Computed values

| Crystal | Space group | System | experiment | Functional | Remark | Result |
|---|---|---|---|---|---|---|
| Ge2SbAuTe5 | P3m1 | - | - | r2SCAN+rVV10 | - | near-Fermi-level density of states (DOS, window half-width ≈ 0.2 eV) 0.549 states/eV per atom |
| GeO$_2$ | P6$_4$22 | - | GeO2 (P42/mnm): volume = 9.21 Å³/atom (diffraction) | GGA-PBE | - | cell volume per atom 16.9 Å3/atom |
| HgPb$_3$SeTe$_3$ | R3m | - | - | revTPSS | - | electron band mass 0.46 mₑ |
| CdSeO$_4$ | Cmcm | - | - | PBE+D3(BJ) | - | calculated direct band gap 1.971 eV |
| Sn$_2$S$_3$Se | P2/m | - | - | HSE | doubtful: it includes the strain energy of another functional's geometry | energy relative to the P21/m ordering 1.336 meV/atom |
| CuPt-ordered InGaAs2 | R3m | +0.5% biaxial strain in the (0001) plane | - | PET-OMAD-S (machine-learned potential) | - | strain energy 0.445 meV/atom; average in-plane stress (σ$_{xx}$ + σ$_{yy}$)/2 (tensile > 0) 0.579 GPa |
| CuHgAs | P4/nmm | under 1.5 GPa | - | r²SCAN | - | cell volume per atom 18.1 Å3/atom |
| MoW$_3$S$_4$Se$_4$ | Pm | uniaxially strained by +0.75% along [010] | - | PBE+D3(BJ) | - | maximum first-shell Se–neighbour separation r$_{max}$ 2.541 Å; strain averaged over the two transverse directions -0.128 % |